compound  space group  system  experiment  theory  computed energy gap [eV]
yttrium gallium garnet (Y$_3$Ga$_5$O$_{12}$)  -  -  optical gap 5.5 eV (295 K, absorption onset)  r2SCAN+D4  4.32
chalcopyrite CdSnP2  I-42d  on the r2SCAN+rVV10 structure  band gap 1.17 eV (chalcopyrite, 298 K, direct)  PBE0  1.80
Pb$_3$BiV$_3$O$_{12}$  Cc  -  -  B3LYP  4.26
beta-alumina (NaAl$_{11}$O$_{17}$)  -  -  band gap 6.0 eV (β-alumina)  RPBE  4.46